Simulation summary

When rhombohedral TlLuSe$_2$ (space group R$\bar{3}$m) (compare: elements) is calculated with RPBE, the volume calculated with the RPBE functional is 29.97 Å³/atom and the formation energy computed using the RPBE functional is -1.299 eV atom⁻¹.

We ran RPBE on hexagonal Sc$_3$Pt$_3$AlSi$_2$ (space group P$\bar{6}$2m) (compare: mixture) and found that its volume calculated with the RPBE functional is 17.06 Å³/atom and its formation energy computed using the RPBE functional is -1.133 eV atom⁻¹.

We ran RPBE on rhombohedral Ba$_3$Ho$_2$O$_6$ (space group R$\bar{3}$c) (compare: mixture) (remark: 4f levels left out) and found that its volume calculated with the RPBE functional is 18.89 Å³/atom and its formation energy computed using the RPBE functional is -2.830 eV atom⁻¹.

When tetragonal BeCN$_2$ (space group I$\bar{4}$m2) (compare: structure) is calculated with RPBE, the volume calculated with the RPBE functional is 9.98 Å³/atom and the formation energy computed using the RPBE functional is -0.324 eV atom⁻¹.

We ran RPBE on double perovskite Ba$_2$YTaO$_6$ (space group Fm$\bar{3}$m) (compare: mixture) and found that its volume calculated with the RPBE functional is 15.81 Å³/atom and its formation energy computed using the RPBE functional is -2.994 eV atom⁻¹.

We ran RPBE on tetragonal LaZnSb (space group P4/nmm) (compare: mixture) and found that its volume calculated with the RPBE functional is 27.38 Å³/atom and its formation energy computed using the RPBE functional is -0.595 eV atom⁻¹.

We ran RPBE on orthorhombic TiP$_2$ (space group Pnma) (compare: mixture) and found that its volume calculated with the RPBE functional is 14.55 Å³/atom and its formation energy computed using the RPBE functional is -0.776 eV atom⁻¹.

When tetragonal Zr$_2$N$_2$Te (space group I4/mmm) (compare: structure) is calculated with RPBE, the volume calculated with the RPBE functional is 18.04 Å³/atom and the formation energy computed using the RPBE functional is -1.216 eV atom⁻¹.

When SmZn5 (P6/mmm) is measured, the volume is 17.68 Å³/atom (diffraction). When hexagonal SmZn$_5$ (space group P6/mmm) (compare: unasked) is calculated with RPBE (remark: 4f levels left out), the volume calculated with the RPBE functional is 18.21 Å³/atom and the formation energy computed using the RPBE functional is -0.291 eV atom⁻¹.

When NaMnF4 (P21/c) is measured, the volume is 12.78 Å³/atom (diffraction). When monoclinic NaMnF$_4$ (space group C2/m) (compare: structure) is calculated with RPBE, the volume calculated with the RPBE functional is 15.07 Å³/atom, the formation energy computed using the RPBE functional is -2.557 eV atom⁻¹ and the maximum local magnetic moment (RPBE) is 3.17 Bohr magnetons.

When orthorhombic BeB$_2$C$_2$ (space group Pmmn) (compare: mixture) is calculated with RPBE, the volume calculated with the RPBE functional is 7.99 Å³/atom and the formation energy computed using the RPBE functional is -0.083 eV atom⁻¹.

When orthorhombic Rb$_2$MoSe$_4$ (space group Pnma) (compare: mixture) is calculated with RPBE, the volume calculated with the RPBE functional is 40.97 Å³/atom and the formation energy computed using the RPBE functional is -0.843 eV atom⁻¹.

When monoclinic La(CN$_2$)I (space group P2$_1$/m) (compare: mixture) is calculated with RPBE, the volume calculated with the RPBE functional is 26.67 Å³/atom and the formation energy computed using the RPBE functional is -0.889 eV atom⁻¹.

We ran RPBE on rhombohedral Ba$_2$BiTaO$_6$ (space group R$\bar{3}$) (compare: mixture) and found that its volume calculated with the RPBE functional is 16.56 Å³/atom and its formation energy computed using the RPBE functional is -2.367 eV atom⁻¹.

We ran RPBE on D022 NbAl$_3$ (compare: elements) and found that its volume calculated with the RPBE functional is 16.30 Å³/atom and its formation energy computed using the RPBE functional is -0.419 eV atom⁻¹.

When cubic PtBe$_5$ (space group F$\bar{4}$3m) (compare: elements) is calculated with RPBE, the volume calculated with the RPBE functional is 9.08 Å³/atom and the formation energy computed using the RPBE functional is -0.452 eV atom⁻¹.